Calculated properties

crystal & space group & system & experimental value & functional & remark & result \\
\hline
AgC$_{3}$O$_{5}$N$_{5}$ & P2$_{1}$/c & - & - & DFT (r2SCAN) & - & ΔH$_{f}$ 0.17 eV atom⁻¹ \\
Sn$_{2}$OI$_{2}$(111) surface & C2/m & - & - & DFT (r2SCAN) & - & electron affinity (semilocal DFT) 3.59 eV; semilocal ionization energy 5.30 eV \\
BiCdNi & F$\bar{4}$3m & - & - & r2SCAN+rVV10 & - & volume 20.6 A^3/atom \\
Hf$_{16}$CrBa$_{15}$O$_{48}$ & I4mm & - & - & r2SCAN0 & - & volume 14.4 A^3/atom \\
Ga$_{4}$CdAs$_{4}$S(01$\bar{1}$20) surface & R3m & - & - & r2SCAN+rVV10 & - & electron affinity (semilocal DFT) 4.27 eV; semilocal ionization energy 5.20 eV \\
InSbSe & P2$_{1}$/m & - & - & r2SCAN+rVV10 & - & mass density 5.23 g cm⁻³; energy relative to the most stable decomposition products 32 meV/atom; cohesive energy per atom 3.12 eV atom⁻¹ \\
Pd2Au3In3 & P-62m & - & - & r2SCAN+rVV10 & - & bulk modulus 129 GPa \\
Cd$_{5}$Se$_{4}$S & Cmc2$_{1}$ & - & - & r2SCAN+rVV10 & - & volume 27.7 A^3/atom \\
sulvanite-type NbCu$_{3}$Te$_{4}$(110) surface & - & - & - & r2SCAN+rVV10 & - & surface energy 0.72 J/m² \\
CdCu$_{2}$GeTe$_{2}$Se$_{2}$ & C2 & $\mathrm{F_{i}}$ & - & the study of a defect (r2SCAN+rVV10, against HSE06's band edges) & - & ΔE$_{f}$ of the defect at midgap under optimal growth conditions for its formation 1.04 eV; energy to form the interstitial from its elemental reservoir at a mid-gap Fermi level -2.33 eV \\
CdCu$_{2}$GeSe$_{2}$S$_{2}$ & C2 & - & - & DFT (r2SCAN) & - & ΔH$_{f}$ -0.47 eV atom⁻¹ \\
Lu4Hf3O12 & P-1 & - & - & DFT (r2SCAN) & - & volume 12.6 A^3/atom \\
Ga$_{9}$Ag$_{2}$Ca$_{3}$(100) surface & Pmmn & - & - & DFT (r2SCAN) & - & surface energy 0.91 J/m² \\
ximengite (bismuth phosphate) & - & - & - & r2SCAN+rVV10 & - & modulus of rigidity (G) 45 GPa; Young's modulus 112 GPa \\
GaAl3N4 & Pm & - & - & r2SCAN+rVV10 & - & ΔH$_{f}$ -1.43 eV atom⁻¹ \\
NbCuTe$_{2}$ & Pm & no spin & - & r2SCAN+rVV10 & - & volume 23.0 A^3/atom \\
InPt$_{2}$Se$_{3}$(0001) surface & P$\bar{3}$m1 & - & - & DFT (r2SCAN) & - & ionization potential (IP) 4.80 eV \\
Sr2Pd3 & P63/mmc & - & - & DFT (r2SCAN) & - & bulk modulus 63 GPa \\
CrFeY$_{2}$O$_{6}$ & P2$_{1}$/c & neutral $\mathrm{Va_{Cr}}$ & - & DFT (r2SCAN) & - & net moment change per monovacancy (ΔM$_{vac}$) 2 Bohr magnetons \\
zinc silicate phase IV & - & $\mathrm{B_{i}}$ & - & DFT (r2SCAN) & may include the filling of a band, with the framework broken & E$_{b}$ of one added B atom -2.78 eV \\
Cr3Si4 & I4/mmm & dilute Al solute & - & DFT (r2SCAN) & - & E$_{sol}$(Al_Si) -0.14 eV; solution energy of Al on the Si site at saturation 0.17 eV; misfit volume of substitutional aluminum on the silicon sublattice 2.1 Å^3 \\
clinopyroxene magnesium metagermanate & - & - & MgGeO3 (Pbca): optical gap 5.68 eV (polycrystal, 295 K, diffuse reflectance) & hybrid DFT (HSE06) & - & calculated minimum direct band gap 4.67 eV; bandgap calculated with spin–orbit coupling (SOC) 4.53 eV \\
Ta$_{5}$C$_{4}$(31$\bar{2}$) surface & C2/m & slab: large & - & DFT (r2SCAN) & - & E$_{ads}$(H) from r2SCAN -0.49 eV; E$_{ads}$(Cl) from r2SCAN -1.84 eV; r2SCAN-calculated ΔΔE_ads(H − Cl) 1.35 eV \\
Pt$_{2}$Si$_{3}$(10$\bar{1}$1) surface & P6$_{3}$/mmc & - & - & DFT (r2SCAN) & - & surface energy 1.26 J/m² \\
Ni$_{5}$YB$_{2}$ & Immm & - & - & DFT (r2SCAN) & - & volume 11.0 A^3/atom \\
BeZr$_{2}$As(20$\bar{1}$) surface & P2$_{1}$/m & - & - & DFT (r2SCAN) & - & surface energy 2.00 J/m² \\
Ga$_{2}$Cu$_{3}$Pd$_{3}$(112) surface & Pmmm & - & - & DFT (r2SCAN) & - & surface energy 1.30 J/m² \\
Ni$_{2}$Mn$_{2}$GeSi & Pmn2$_{1}$ & - & - & DFT (r2SCAN) & - & mass density 7.21 g cm⁻³; energy relative to the most stable decomposition products 10 meV/atom; cohesive energy per atom 4.46 eV atom⁻¹; D(E$_{F}$) 0.34 per eV per atom \\
Fe$_{5}$Si$_{3}$ & P6$_{3}$/mcm & - & density 6.55 g/cm³ (hexagonal) & DFT (r2SCAN) & - & mass density 6.61 g cm⁻³; energy relative to the most stable decomposition products 6 meV/atom; cohesive energy per atom 4.91 eV atom⁻¹; D(E$_{F}$) 0.56 per eV per atom \\
Sn$_{3}$Au$_{2}$ & P6$_{3}$/mmc & - & - & DFT (r2SCAN) & - & mass density 10.24 g cm⁻³; energy relative to the most stable decomposition products 32 meV/atom; cohesive energy per atom 3.41 eV atom⁻¹; D(E$_{F}$) 0.39 per eV per atom \\
Fe5AlSi4 & P4/mmm & - & - & DFT-PBEsol & - & net magnetic moment μ 0.00 μ_B/atom \\
TmOBr & P4/nmm & - & - & HSE06+D3 & 4f moments left out & net magnetic moment μ 0.00 μ_B/atom \\